Simulation summary

ScY$_2$AlGaN$_5$ in Cm by SOGGA → V/N 13.7 Å³/atom
Co3Al in P4/mmm by DFT-r2SCAN → V/N 11.4 Å³/atom
Hf$_3$MoC$_2$N$_2$ in R$\bar{3}$m by RPA@r²SCAN → heat of formation -1.17 eV/atom
Hf$_4$PtPd in P4/mmm, -1.5% biaxial strain parallel to (001) by DFT-r2SCAN → a-axis length 3.234 Å, lattice parameter c 10.91 Å, mass density 14.77 g cm⁻³, nearest-neighbor distance averaged over all atoms 2.861 Å, minimum first-shell distance around Hf 2.851 Å, maximum first-shell Hf–neighbour separation r$_{max}$ 3.755 Å
Co$_6$PtGe$_4$ in P3m1, +1.5% biaxial strain parallel to (0001) by PET-OMat-S (machine-learned potential) → strain energy 4.311 meV/atom, mean in-plane stress (negative in compression) 3.442 GPa
SrAuO$_2$ in R$\bar{3}$m by DFT-PBEsol → B$_0$ 62 GPa
AgAlS$_2$ in Pna2$_1$ by DFT-HSE06 → calculated band gap 3.31 eV; vs experiment: AgAlS2 (I-42d): band gap = 3.19 eV (the energy of the direct band-edge exciton, at 300 K, by thermoreflectance spectroscopy, on a single crystal)
ordered Zn$_{0.25}$Hg$_{0.75}$Te in P$\bar{4}$3m by DFT-r2SCAN → heat of formation -0.28 eV/atom
MoOBr2 in C2/m, at 6 GPa by PBEsol+DMFT → largest local d moment surviving at long times in the paramagnet 0.211 Bohr magnetons, largest instantaneous d-shell magnetic moment 1.712 Bohr magnetons, effective mass enhancement 1.238
LaAuS$_2$ in Pc by revM06 → calculated band gap 4.11 eV
MnPt6In in P4/mmm by r²SCAN-L → V/N 15.9 Å³/atom
La$_5$SbBi$_4$ in I4/m, -2% axial strain in the [001] direction by DFT-r2SCAN → calculated band gap 0.00 eV
Mg$_4$TiSnO$_8$ in P$\bar{1}$ by DFT-PBEsol (remark: doubtful) → hole effective mass (harmonic mean over directions) 2.204 mₑ
BaZrNi$_2$Sb$_2$ in R3m by DFT-PBEsol → average DOS within approximately ±0.2 eV of the Fermi level 0.343 states/eV per atom
RhCo4Ga5 in P4/mmm, -0.5% uniaxial strain along [001] by DFT-PBEsol → average DOS within approximately ±0.2 eV of the Fermi level 0.511 states/eV per atom, spin polarization near the Fermi level 21.79 %, maximum local spin moment 0.209 Bohr magnetons, strain energy 0.099 meV/atom, σ (uniaxial, tension positive) -0.833 GPa
Na$_3$FeO$_4$ in I4/mmm by PBEsol+SOC (remark: not the ground state) → maximum local spin moment 2.866 Bohr magnetons, largest orbital moment magnitude on any atom 0.003 Bohr magnetons
Sc$_2$Mn$_2$Ga$_2$C in C2/m by DFT-r2SCAN → average DOS within approximately ±0.2 eV of the Fermi level 0.470 states/eV per atom
Cu$_4$Co$_8$Sn$_3$Si in R$\bar{3}$m by DFT-PBEsol → average DOS within approximately ±0.4 eV of the Fermi level 1.080 states/eV per atom, spin polarization near the Fermi level -3.61 %, maximum local spin moment 0.220 Bohr magnetons
NiRuCu$_3$ in Imm2, +2.25% shear, axes [010] and [100] by HISS → average DOS within approximately ±0.2 eV of the Fermi level 0.452 states/eV per atom, strain energy 2.008 meV/atom, shear stress τ 2.473 GPa
SnMoSe$_4$ in P2/m by rev-vdW-DF2 → a-axis length 5.726 Å, b 3.561 Å, lattice parameter c 6.918 Å, mass density 6.254 g cm⁻³, nearest-neighbor distance averaged over all atoms 2.580 Å, angle β between the conventional lattice vectors a and c 92.97 °
Pt4CuZn3 in I4/mmm, -1.5% biaxial strain in the (110) plane by PET-OMat-S (machine-learned potential) → strain energy 5.414 meV/atom, mean in-plane stress (negative in compression) -4.064 GPa
Ge2Bi2S5, sheet by TASK → electron affinity χ 4.51 eV
C$_{10}$H$_6$S$_2$ in P$\bar{1}$ by rev-vdW-DF2 → calculated smallest direct gap 2.506 eV
TiNbNi2Zn2 in P-3m1, -1.5% biaxial strain in the (0001) plane by WC → average DOS within approximately ±0.2 eV of the Fermi level 0.468 states/eV per atom
Ag2CdBr2I2 in P1 by DFT-HSE06 → B$_0$ 11 GPa
UPd₂Si₂ in I4/mmm by mBEEF → V/N 16.3 Å³/atom; vs experiment: volume = 17.67 Å³/atom (diffraction)
Li$_5$NBr$_2$ in Immm, +1.5% biaxial strain parallel to (001) by DFT-HSE06 → calculated smallest direct gap 3.436 eV, strain energy 1.529 meV/atom, mean in-plane stress (negative in compression) 1.038 GPa
C6H4F4Br2N2 in P-1, on the lattice of C6H4F4I2N2 by HSE06+D3 (remark: doubtful) → effective mass of electrons 6.47 mₑ
Sr2Ag2ZrSe4S in Cm by MS0 → V/N 25.0 Å³/atom
CsNaBi2Ti4O12 in Amm2, -1.5% biaxial strain in the (001) plane, other dimensions held by GLLB-SC → calculated band gap 4.77 eV
ordered SnZnTe<sub>0.5</sub>S<sub>0.5</sub>Se in P3m1 by Hartree-Fock (remark: doubtful) → calculated smallest direct gap 5.302 eV
CsNa2P in R-3m by HSEsol → effective mass of electrons 0.16 mₑ